Measurements on Cs2WBr6 (Fm-3m) find a formation enthalpy of -1132 kJ/mol (single crystal, 298 K). Within r²SCAN, Cs2WBr6 (cesium hexabromotungstate(IV)) (space group I4/mmm, tetragonal) is found to have a formation energy of -1.32 eV/atom.

monoclinic Cu2SiS3 (space group Cc, monoclinic) was studied in r²SCAN, where its formation energy equals -0.55 eV/atom.

Ra8Y4CuMo3O24 (space group I4/mmm) was studied in r2SCAN+U+rVV10, where its formation energy equals -2.94 eV/atom.

Within r²SCAN, LuPdZn (space group P-62m) is found to have a formation energy of -0.75 eV/atom.

gadolinium iron boride (GdFe2B2) (space group I4/mmm, tetragonal) was studied in r²SCAN, where its formation energy equals -0.30 eV/atom.

Sc3CoP2 (space group Pnma) was studied in r²SCAN, where its formation energy equals -1.23 eV/atom.

Within r²SCAN, calcium osmium hydride (Ca2OsH6) (space group Fm-3m, cubic) is found to have a formation energy of -0.71 eV/atom.

Within r2SCAN+U, CoFe3P4O16 (space group Pm, monoclinic) is found to have a formation energy of -2.12 eV/atom.

Within r2SCAN+U, Cd2OS (space group Pna21) is found to have a formation energy of -1.02 eV/atom.

intermetallic V8Al3 (space group C2/m, monoclinic) was studied in r²SCAN, where its formation energy equals -0.18 eV/atom.

Within r²SCAN, intermetallic WAl (space group P4/nmm, tetragonal) is found to have a formation energy of -0.12 eV/atom.

Within r²SCAN, Cu12SnVAs2S16 (space group I-42m) is found to have a formation energy of -0.40 eV/atom.

Within r2SCAN+rVV10, gallium lead telluride (Ga2PbTe) (space group I-42d, tetragonal) is found to have a formation energy of -0.06 eV/atom.

Within r²SCAN, cobalt gallium boride (Co21Ga2B6) (space group Fm-3m, cubic) is found to have a formation energy of -0.11 eV/atom.

Li2NiF4 (dilithium nickel tetrafluoride) (space group P4122, tetragonal) was studied in r2SCAN+U, where its formation energy equals -2.80 eV/atom.

Na2BaS2 (space group P-3m1) was studied in r2SCAN+rVV10, where its formation energy equals -1.74 eV/atom.

strontium gold antimonide (Sr2AuSb) (space group Fm-3m, cubic) was studied in r2SCAN+rVV10, where its formation energy equals -1.05 eV/atom.

Within r²SCAN, CuGe2As3 (space group Cc, monoclinic) is found to have a formation energy of -0.06 eV/atom.

Experiment gives Co2Te3O8 (C2/c) a formation enthalpy of -1514 kJ/mol, or -1.207 eV/atom (powder, 298.15 K, acid-solution calorimetry in 5 N HCl). spiroffite-type Co2Te3O8 was studied in HSE06, where its formation energy equals -1.18 eV/atom.

Rb3Au2Br (space group P4/mmm) was studied in r²SCAN, where its formation energy equals -0.85 eV/atom.

Within r²SCAN, K2GeOS2 (space group P-1, triclinic) is found to have a formation energy of -1.42 eV/atom.

Si2BP (space group I212121, orthorhombic) was studied in r²SCAN, where its formation energy equals -0.10 eV/atom.

Within HSE06, lithium lanthanum arsenide (Li3LaAs2) (space group P-3m1, trigonal) is found to have a formation energy of -1.16 eV/atom.

Within r²SCAN, intermetallic Fe6Zn5 (space group C2/m, monoclinic) is found to have a formation energy of 0.10 eV/atom.